CsVOF3 (Pbam): theory against experiment

### Volume
| source | value | notes |
|---|---|---|
| PBE+U | 18.69 Å³/atom | calculated |
| r2SCAN | 17.16 Å³/atom | calculated |
| r2SCAN+rVV10 | 16.61 Å³/atom | calculated |
| r2SCAN+U | 17.2 Å³/atom | calculated |
| expt. | 17.16 Å³/atom | 150 K, diffraction |